Crystal; Symmetry; System; Theory; Volume per atom [A^3/atom]; experimental value
cubic Sr₂PbZrO₆; Fm-3m; at 5 GPa; DFT-PBEsol; 14.1; -
PbCaSb4O12; P-31m; +2% uniaxial strain along [1-100]; DFT-PBEsol; 14.0; -
tetragonal ZnSn; I-4m2; -; DFT-PBE; 23.1; -
ilmenite-type manganese metastannate; R-3; -2.25% biaxial strain in the (0001) plane; DFT-PBE; 12.1; unstrained MnSnO3 (R-3): volume = 12.02 Å³/atom (diffraction)
orthorhombic MnNiF₄; Cmmm; +2.25% biaxial strain in the (100) plane; MACE-MPA-0 (machine-learned potential); 13.2; -
tetragonal Co₂Pt₃Si₁₀; I4/mmm; -1.2% biaxial strain in the (001) plane; DFT-PBEsol; 14.3; -
TiPtSe4; P-3m1; -; PBE+D3(BJ); 20.7; -
cubic La₂NiSnO₆; Fm-3m; at 10 GPa; DFT-PBE; 12.3; -
trigonal W₂Fe₄O₉; P-3c1; -; PBE+U; 11.3; -
tetragonal LaSiGeTaO₈; I-4m2; -; DFT-PBE; 12.6; -
cubic BaReO₃; Pm-3m; +1% biaxial strain in the (111) plane; DFT-PBE; 13.4; -
cubic Sr₃Cd; Fm-3m; -; PET-OMAD-S (machine-learned potential); 38.7; -
rhombohedral Ta₂CSi; R-3m; -; DFT-PBE; 14.1; -
tetragonal MgHgI₄; P-4m2; +1.5% biaxial strain in the (001) plane; optB88-vdW; 40.8; -
tetragonal La₂RuAlO₆; P4/mmm; at 3 GPa; DFT-PBEsol; 11.3; -
orthorhombic Pb₂TiHfO₆; Amm2; at 6 GPa; MACE-MPA-0+D3(BJ) (machine-learned potential); 13.0; -
GeInSbTe4; R3m; -; rVV10; 31.6; -
δ-niobium nitride; -; -; DFT-PBEsol; 10.5; volume = 10.50 Å³/atom (diffraction)
tetragonal KZnBi; P4/nmm; -; SevenNet-0 (machine-learned potential); 32.5; -
rhombohedral Ti₄NbN₅; R-3m; -; PET-OMat-S (machine-learned potential); 9.9; -
orthorhombic AlGaP₂; Pmm2; -; DFT-PBE; 21.1; -
WAlN2; P3m1; +1.5% biaxial strain in the (0001) plane; SevenNet-0 (machine-learned potential); 11.9; -
rhombohedral In₅AlN₆; R3; -2.4% biaxial strain in the (0001) plane; DFT-PBE; 14.5; -
trigonal WNbAl₁₀; P312; -2% uniaxial strain along [0001]; DFT-PBEsol; 15.4; -